Computed values

Formula	Space group	System	Method	Remark	Result	experimental value
ScNiRu	#74	V_Ni (q = 0)	r²SCAN	-	vacancy-induced change in total magnetic moment 1.07 Bohr magnetons	-
Ba2MgPoO6	Fm-3m	-	r2SCAN+rVV10	-	average volume per atom 14 Å³ per atom	-
Si: the Si(001) surface with 4 O added, structure 056b1c	-	-	our DFT code (PBEsol)	-	energy difference ΔE with respect to the starting configuration -0.72 eV	-
TiN/HfO2 (2.9 nm)/SiO2 (0.4 nm) with 1 Al and 1 Y in the cap plane and 1 Mo and 1 Pt in the contact plane	-	-	our DFT code (LDA)	-	threshold voltage 0.100 V; log₁₀ Jg -6.14 A/cm²; channel carrier density ns 10.0 10¹²/cm²; effective work function 4.31 eV; ideal work of separation 7.57 J/m2	-
LiCaAu	#216	(1 1 0) slab	r²SCAN	-	surface formation energy 0.6 J/m2	-
WOSe3	#13	-	r2SCAN+rVV10	-	net magnetic moment μ 0.0 μB/atom	-
Ba3MgTe2S3	#193	(10-10) slab	r2SCAN+rVV10	-	work function Φ 4.0 eV	-
LaCuSe2	#156	-	r²SCAN	-	theoretical density 5.85 g/cm3; decomposition energy (negative if stable) 96 meV atom⁻¹; E_coh 4.67 eV/atom	LaCuSe2 (monoclinic, P21/c): density 6.65 g/cm³ (X-ray)
ordered MoSe0.5S1.5	#156	-	HSE06	-	calculated VBM–CBM gap 1.2 eV	MoSe0.5S1.5 (alloy, P63/mmc): optical gap 1.79 eV (1 layer, photoluminescence)
SrLaGa	#63	(0 1 0) slab	r2SCAN+rVV10	-	work function Φ 2.6 eV	-
Ru(0001) + 1 C + 1 O (structure 004673)	-	-	r²SCAN	-	energy difference ΔE with respect to the starting configuration -1.29 eV	-
HgZnPo2O6	#146	-	r2SCAN+D4	-	net magnetic moment μ 0.0 μB/atom	-
CsPbBr3	R-3	-	r2SCAN+rVV10	-	theoretical density 4.58 g/cm3; decomposition energy (negative if stable) 62 meV atom⁻¹; E_coh 3.08 eV/atom	CsPbBr3 (orthorhombic, Pnma): density 4.87 g/cm³ (300 K)
KBCl4	Cmcm	-	r2SCAN+rVV10	-	theoretical density 1.96 g/cm3; decomposition energy (negative if stable) 16 meV atom⁻¹; E_coh 3.65 eV/atom	-
Rb2LiVO4	#36	-	r²SCAN	-	average volume per atom 17 Å³ per atom	volume 17.05 Å³/atom (diffraction)
silver deposited at 0.5 monolayers per second on the (100) face of silver at 300 K	-	-	VASP (PBE)	-	terrace diffusion barrier 0.447 eV; activation barrier for downward interlayer transport 0.585 eV; log₁₀ of the nucleation density in islands/cm² 12.46; fraction of the seed layer still exposed at 1 ML 31.5 %; fraction of atoms exchanged into the seed layer 0.0 %	-
AlPO4 with the CAN topology at 325 K and 3 bar	-	10% CF4 in N2, desorption at 0.02 bar	our DFT code (PBE-D4)	-	working capacity 0.484 mmol/g	-
Mg2Hf3	#164	-	r²SCAN	-	average volume per atom 23 Å³ per atom	-
HfPdPb	P4mm	-	r2SCAN+rVV10	-	net magnetic moment μ 0.0 μB/atom	-
Ba3Mo4Rh2P6	#139	(0 0 1) slab, same facet, different termination	PBE	-	surface formation energy 0.8 J/m2	-
CsRuAs	#129	-	PBE	-	theoretical density 4.72 g/cm3; decomposition energy (negative if stable) -36 meV atom⁻¹; E_coh 3.84 eV/atom; density of states at the Fermi energy 0.58 per eV per atom	-
Sc in the Cu matrix at −0.8 GPa and a temperature of 450 °C	-	-	our DFT code (LDA)	positive pressure is hydrostatic tension	Eb(solute–vacancy) 0.311 eV; solute relaxation volume (ΔV_rel) 8.56 Å^3; frequency prefactor 5.98 THz; log₁₀ solute diffusivity (cm²/s) -15.21	-
Sc2CI2	#166	-	optB86b-vdW	-	sliding barrier ΔE_slide 1.10 meV Å⁻²	-
NaLuO2	#5	-	r²SCAN	-	theoretical density 7.57 g/cm3; decomposition energy (negative if stable) 18 meV atom⁻¹; E_coh 5.82 eV/atom	-